DFT results

According to r2SCAN+rVV10, GeClBr (C2/m) (at 1 GPa) has a distance from Br to its farthest first-shell neighbor of 3.274 Å and a volume change of -6.512 %. At the LDA level, RhPt2 (P-3m1) shows a density of electronic states g(E) within roughly 0.2 eV on either side of the Fermi level of 1.726 states/eV per atom and an average Fermi velocity of 3.813 10⁵ m/s. At the HSE06 level, ScTiW (Imma) shows a computed band-gap energy of 0.00 eV. At the PET-OMat-S (machine-learned potential) level, SrP3 (C2/m) (remark: without LO-TO splitting) shows a top zone-centre optical mode of 432 cm⁻¹. According to BEEF-vdW, VAuGa (P-62m) (on the lattice of VIrGa) has a density of electronic states g(E) within roughly 0.2 eV on either side of the Fermi level of 0.917 states/eV per atom, a spin polarization near the Fermi level of 35.08 % and a maximum local spin moment of 1.201 μ_B. At the r2SCAN level, Nb3VNi4 (I4mm) shows an enthalpy of formation of -0.12 eV/atom. At the HSE06 level, Y4MnFeZn2C2 (I4/mmm) (remark: doubtful) shows an enthalpy of formation of -0.31 eV/atom. At the PBEsol level, V3Co6Zn2Ga (Immm) shows a density of electronic states g(E) within roughly 0.4 eV on either side of the Fermi level of 0.782 states/eV per atom, a spin polarization near the Fermi level of 41.86 %, a shear modulus (VRH average) of 79.95 GPa, a Young's modulus (Voigt–Reuss–Hill average) of 214.3 GPa, a highest Γ-point phonon frequency of the simulation cell of 283.2 cm⁻¹ and a maximum local spin moment of 0.727 μ_B. At the r2SCAN level, Sr2GaO4 (I4/mmm) shows a ρ of 5.405 g/cm3, a mean nearest-neighbour (NN) spacing of 2.117 Å, a cell parameter a of 3.887 Å, a c-axis lattice parameter of 12.56 Å and a mean distance between the gallium site and the 6 closest atoms of 1.967 Å. At the PBEsol level, Au2CdGeSe2Te2 (Fmm2) (on the lattice of Ag2CdGeSe2Te2) (remark: without LO-TO splitting) shows a top zone-centre optical mode of 220 cm⁻¹. At the GW (G0W0 from r2SCAN) level, GaAl2Sb3 (C2221) shows a computed band-gap energy of 1.62 eV. At the r2SCAN level, V2B3 (Cmcm) (+1% biaxial strain in the (001) plane) shows a distance from B to its farthest first-shell neighbor of 1.759 Å and a strain along the (001) plane normal of -0.351 %. At the HSEsol+SOC level, NiSi (P4/nmm) shows a cell volume per atom of 11.1 Å³/atom. Experiment gives NiSi (Pnma) a volume of 12.09 Å³/atom (diffraction). At the MS2 level, SrTl2P2 (P6_3/mmc) (remark: doubtful: it includes the strain energy of another functional's geometry) shows an enthalpy of formation of -0.40 eV/atom. At the r2SCAN+D3(BJ) level, InGaS3 (Cmc21) (+0.75% biaxial strain in the (010) plane) shows a total energy per atom referenced to zero strain of 1.112 meV per atom and an average in-plane stress (tensile positive) of 1.048 GPa. At the PBEsol level, CsCuSe (Cmcm) (-1.2% uniaxial strain along [100]) (remark: without LO-TO splitting) shows a top zone-centre optical mode of 338 cm⁻¹. At the HSE06 level, ZnCdSn2P3As (P1) shows a computed Eg^dir of 1.158 eV. According to B1WC, R-Nb2O5 (+1.8% shear strain between [010] and [001]) has a computed band-gap energy of 3.60 eV. Experimentally, unstrained Nb2O5 (amorphous) has a band gap of 3.4 eV. According to r2SCAN, MoCo2B2 (I4/mmm) has a bulk resistivity at room temperature of 19.7 uOhm cm. At the SG4 level, WPdSi2 (P4/mmm) shows a frequency of the lowest Γ-point optical mode (negative values denote imaginary frequencies) of 66.28 cm⁻¹. According to LDA, Hf2Ir2BiSb (P-4m2) has a cell volume per atom of 20.7 Å³/atom. According to SevenNet-l3i5 (machine-learned potential), Rh2Co3Ni (C2/m) (-1% uniaxial strain along [001]) has a cell volume per atom of 12.2 Å³/atom. According to SevenNet-l3i5+D3(BJ) (machine-learned potential), Cs2TeSOF4 (Cm) has a frequency of the lowest Γ-point optical mode (negative values denote imaginary frequencies) of 28.06 cm⁻¹. According to r2SCAN, KRhTe2 (R-3m) (remark: without LO-TO splitting) has a top zone-centre optical mode of 194 cm⁻¹.